Computed values

LiGaC in No. 216 | DFT-PBEsol | crystal density 4.744 g/cm³
La2FeAlO6 in No. 123 | DFT-PBE | formation energy -2.8 eV atom⁻¹
ScAl2N3 in P3m1, +2% biaxial strain in the (0001) plane | GW (G0W0 from LDA) | calculated E_g 4.0 eV
I-AuBr in I41/amd, +2% biaxial strain in the (110) plane | r²SCAN+D3(BJ) | strain energy 1.025 meV atom⁻¹ | direction-averaged in-plane stress σ_ip (positive for tension) 0.293 GPa
FeCo2Ni4 in R-3m | DFT-PBE | formation energy 0.0 eV atom⁻¹
Ge2SbGaTe5 in No. 156, -1.5% (0001) biaxial strain | rev-vdW-DF2 | DOS near E_F (about ±0.2 eV) 0.338 states/eV per atom | strain energy 2.972 meV atom⁻¹ | direction-averaged in-plane stress σ_ip (positive for tension) -1.095 GPa
CdSnO2 in P21/m | r²SCAN+rVV10 | calculated lowest direct bandgap 1.130 eV
VNbO4 in No. 65, -4.5% strain along the [100] axis, no transverse cell relaxation | DFT-HSE06 | largest atomic spin magnetic moment 1.419 μ_B
Hg3S2Te in P3m1 | DFT (LDA) | volume per atom 28 Å^3/atom
Hf2NTe in No. 25 | MS2 | formation energy -0.8 eV atom⁻¹
CdMnSSe in R3m | AM05 (remark: not the ground state) | volume per atom 19 Å^3/atom
ilmenite-type LiNbO3 in No. 148 | DFT-PBEsol | crystal density 4.458 g/cm³ | mean nearest-neighbour distance 1.936 angstrom | length of lattice vector a 5.192 angstrom | c 14.15 angstrom | mean distance between the lithium site and the 6 closest atoms 2.184 angstrom; vs expt.: a = 5.212, c = 14.356 Å (powder, Powder X-ray Rietveld refinement); LiNbO3 (trigonal, R3c): density = 4.64 g/cm³ (X-ray density)
NbN in No. 109 | DFT (LDA) | volume per atom 11 Å^3/atom; vs expt.: NbN (Fm-3m): volume = 10.50 Å³/atom (diffraction)
NaLiTi4O8 in No. 216 | DFT-PBE | formation energy -2.8 eV atom⁻¹
WMo3Se8 in Pmm2, +1.5% biaxial strain in the (010) plane, other dimensions held | r²SCAN+rVV10 | harmonic average of the effective mass of holes over crystal directions 0.853 mₑ
Cd2Zn3S3Te2 in No. 160, +1% (11-20) biaxial strain | Stillinger-Weber (force field) | strain energy 2.009 meV atom⁻¹ | direction-averaged in-plane stress σ_ip (positive for tension) 1.263 GPa
HfSiO4 in Pmma | DFT-HSE06 | calculated E_g 5.8 eV; vs expt.: HfSiO4 (amorphous): band gap = 6.0 eV
Sr3SnTi2O9 in No. 65, +0.8% (001) biaxial strain | rigid-ion Morse (force field) | volume per atom 13 Å^3/atom
ordered Sn0.5Ge0.5 in No. 186 | DFT-PBE | total-energy difference E − E_R-3m -60.47 meV atom⁻¹
ordered Sn0.5Si0.5C in No. 160, at the lattice parameters of PbSiC2 | DFT-PBEsol (remark: without LO-TO splitting) | ω_max(Γ) 730 cm-1
BaCaTi2O6 in No. 123, +3% biaxial strain in (001), no Poisson relaxation | rigid-ion Morse (force field) | strain energy 23.55 meV atom⁻¹ | direction-averaged in-plane stress σ_ip (positive for tension) 9.567 GPa
Zn3SeTe2 in No. 164 | DFT-PBEsol | DOS near E_F (about ±0.2 eV) 0.401 states/eV per atom
NbTiN2 in P4/mmm, -2% biaxial strain in the (100) plane | WC | DOS near E_F (about ±0.2 eV) 0.429 states/eV per atom | mean Fermi velocity ⟨v_F⟩ 8.142 10⁵ m/s
PtOS in No. 156 | DFT-PBE (remark: doubtful: it includes the strain energy of another functional's geometry) | formation energy -0.4 eV atom⁻¹